Computed values

crystal & space group & system & measured & theory & V/N [Å³/atom] \\
\hline
hcp Re & P63/mmc & at 7.5 GPa & Re (P63/mmc) at ambient pressure: volume 14.71 Å³/atom (diffraction) & PBEsol & 14.3 \\
β1-trinickel silicide & - & P = 1.5 GPa & - & PET-MAD-S 1.6 (machine-learned potential) & 10.3 \\
Ir$_{2}$RhPt & P4mm & - & - & PBE & 14.7 \\
InAl3Sb4 & P-43m & - & - & PET-OMat-S (machine-learned potential) & 31.7 \\